Ga₅AlP₆ [C222], (001) biaxial strain, ε = +2.4% / PBEsol+D3(BJ) / electron effective mass m* 0.31 m₀
Mg2AsI [R3m] / DFT (PBE) / modulus of rigidity (Hill average) 7.86 GPa / Hill-averaged Young's modulus 20.33 GPa / C11 53.35 GPa / C12 27.34 GPa / C13 5.11 GPa
Li₄NH [I4₁/a], (100) biaxial strain, ε = -1% / DFT (PBEsol) (remark: without LO-TO splitting) / top zone-centre optical mode 913 cm⁻¹; vs measured: unstrained Li4NH (I41/a): highest zone-centre phonon 775 cm⁻¹ (powder, Raman spectroscopy)
NbZr₂N₃ [P3̄m1] / DFT (PBE) / cell volume per atom 11.6 Å³/atom
A15 V₃Si, (001) biaxial strain, ε = +2% / PET-OMat-S (machine-learned potential) / cell volume per atom 13.2 Å³/atom; vs measured: unstrained V3Si (Pm-3n): volume 13.15 Å³/atom (diffraction)
TaW₂MoSe₈ [Pmm2] / DFT (r2SCAN) (remark: doubtful: it includes the strain energy of another functional's geometry) / formation enthalpy -0.71 eV/atom
ZrTi₄N₅ [Immm], at 1.5 GPa / DFT (PBEsol) / N(E) within ~0.2 eV of EF 0.390 states/eV per atom
In2GaYN4 [Cm] / DFT (PBE) / cell volume per atom 15.5 Å³/atom
HfTiC₂ [Pmmn] / DFT (PBE) / density 9.059 g/cm^3 / nearest-neighbor distance averaged over all atoms 2.217 Å / a-axis lattice constant 3.186 Å / lattice parameter b 4.526 Å / lattice parameter c 6.364 Å / C-site bond length averaged over the 9 nearest neighbours 2.545 Å
cubic PbHfO3 [Pm-3m], at 3 GPa / MACE-MPA-0 (machine-learned potential) / cell volume per atom 14.1 Å³/atom; vs measured: PbHfO3 (Pbam) at ambient pressure: volume 13.97 Å³/atom (diffraction)
4H-SiC [P63mc], +1.5% biaxial strain in the (0001) plane / HSE06@PBE / calculated electronic band gap 3.13 eV; vs measured: unstrained SiC (4H, P63mc): band gap 3.2 eV (scanning tunnelling spectroscopy)
MgSe₂ [P6₃/mmc] / DFT (r2SCAN) / calculated direct band gap 0.351 eV
Fe₂Ni [I4/mmm] / DFT (PBE) / a-axis lattice constant 2.498 Å / lattice parameter c 11.10 Å / density 8.173 g/cm^3 / nearest-neighbor distance averaged over all atoms 2.498 Å / min. Ni–1NN distance 2.498 Å / longest Ni bond length in the first coordination shell 2.525 Å
RhPtAl₂ [P4/mmm] / DFT (PBEsol) / lowest zone-centre optic mode frequency (negative when imaginary) 105.0 cm⁻¹
InGa₂As₃ [I4̄m2], (001) biaxial strain, ε = +2.4% / PET-OMAD-S (machine-learned potential) / lowest zone-centre optic mode frequency (negative when imaginary) 56.30 cm⁻¹
Sr2CrReO6 [Fm-3m] / LDA (VWN) (remark: doubtful) / N(E) within ~0.2 eV of EF 0.241 states/eV per atom / DOS spin polarization near EF -97.71 % / maximum local spin moment 1.983 Bohr magnetons
HfO₂ [P4₂/nmc] / DFT (PBEsol) (remark: doubtful) / directionally averaged hole effective mass (harmonic mean) 1.234 m₀
BiNO4 [I41/amd] / DFT (PBE) / calculated direct band gap 2.620 eV
ScGaN2 [P-3m1], on the lattice of ScInN2 / DFT (PBEsol) / calculated electronic band gap 0.36 eV
In₂PAs [F4̄3m] / PET-OMAD-S (machine-learned potential) / bulk modulus K 59 GPa
sphalerite (ZnS), (001) biaxial strain, ε = -3.6% / hybrid DFT (HSE06) / calculated direct band gap 3.487 eV; vs measured: unstrained ZnS (sphalerite, F-43m): band gap 3.6 eV
B4 MgO, +1.8% shear, axes [11̄00] and [0001] / DFT (PBE) / electron effective mass m* 0.34 m₀
MgMnS₂ [C2/m] / hybrid DFT (HSE06) / maximum local spin moment 4.469 Bohr magnetons
Al₃PAs₂ [Cmc2₁] / DFT (PBEsol) / formation enthalpy -0.48 eV/atom